Crystal & Symmetry & Case & Method & Remark & Top optical phonon [cm⁻¹] & measured \\
\hline
Ti2NbZn3 & P4/mmm & - & SevenNet-0 (machine-learned potential) & without LO-TO splitting & 241 & - \\
tetragonal CaZnCuGe$_2$ & I-4m2, No. 119 & - & SevenNet-0 (machine-learned potential) & without LO-TO splitting & 183 & - \\
orthorhombic W$_3$Ta$_8$Mo & Immm, No. 71 & - & HSE06 & without LO-TO splitting & 220 & - \\
tetragonal BaCdPt$_2$Al & I-4m2, No. 119 & on the lattice of BaCdPt2In & r2SCAN & without LO-TO splitting & 190 & - \\
rhombohedral Cd$_2$Pb$_2$SnS$_5$ & R3m, No. 160 & on the lattice of Mg2Pb2SnS5 & PET-OMat-S+D3(BJ) (machine-learned potential) & without LO-TO splitting & 274 & - \\
tetragonal Sn$_3$Si$_2$ & I4$_1$/amd, No. 141 & - & PBEsol & without LO-TO splitting & 371 & - \\
orthorhombic SnPbGe$_4$ & Imm2, No. 44 & - & PBEsol & without LO-TO splitting & 268 & - \\
HfZr2Cu & P4/mmm & +1.6% biaxial strain in the (001) plane, other dimensions held & PBEsol & without LO-TO splitting & 171 & - \\
cubic CaAl$_3$ & Fm-3m, No. 225 & - & LDA & without LO-TO splitting & 277 & - \\
trigonal Mg$_5$CdO$_6$ & P-3m1, No. 164 & - & PBEsol & without LO-TO splitting & 650 & - \\
BaNi2Pb2O7 & I4/mmm & - & SevenNet-0 (machine-learned potential) & not the ground state; without LO-TO splitting & 548 & - \\
tetragonal SrAgSeCl & P4/nmm, No. 129 & - & PBEsol & without LO-TO splitting & 255 & - \\
rhombohedral Cd$_2$Zn$_3$S$_3$Se$_2$ & R3m, No. 160 & - & PBEsol & without LO-TO splitting & 320 & - \\
W2MoGeC4 & P3m1 & - & PET-OMat-S (machine-learned potential) & without LO-TO splitting & 696 & - \\
Pb3SnO6 & R-3 & at 1.5 GPa & HSE06 & without LO-TO splitting & 708 & - \\
monoclinic HfNb & P2$_1$/m, No. 11 & - & PET-OMat-S (machine-learned potential) & without LO-TO splitting & 174 & - \\
monoclinic K$_4$AuBr$_2$Cl & P2/m, No. 10 & - & PET-OMAD-S (machine-learned potential) & without LO-TO splitting & 145 & - \\
hexagonal zirconium orthosilicate & P6$_3$mc, No. 186 & - & r2SCAN & without LO-TO splitting & 1125 & ZrSiO4 (zircon, tetragonal, I41/amd): highest zone-centre phonon = 1008 cm⁻¹ (Raman spectroscopy) \\
tetragonal V$_3$S$_2$ & I4/mmm, No. 139 & at 6 GPa & HSE06+D3(BJ) & without LO-TO splitting & 452 & - \\
monoclinic CsLiSnBr$_4$Cl$_2$ & C2, No. 5 & -1% biaxial strain in the (001) plane & HSE06 & without LO-TO splitting & 294 & - \\
trigonal Al$_3$AsSb$_2$ & P3m1, No. 156 & - & PET-OMAD-S (machine-learned potential) & without LO-TO splitting & 345 & - \\
tetragonal CuAuGaBO$_4$ & I-4, No. 82 & - & MACE-MPA-0 (machine-learned potential) & without LO-TO splitting & 794 & - \\
tetragonal YNiSiN & P4/nmm, No. 129 & - & r2SCAN & without LO-TO splitting & 824 & - \\
tetragonal MoPdNi$_2$Ge$_2$ & P4mm, No. 99 & -1.5% uniaxial strain along [001], other dimensions held & SevenNet-l3i5 (machine-learned potential) & without LO-TO splitting & 290 & - \\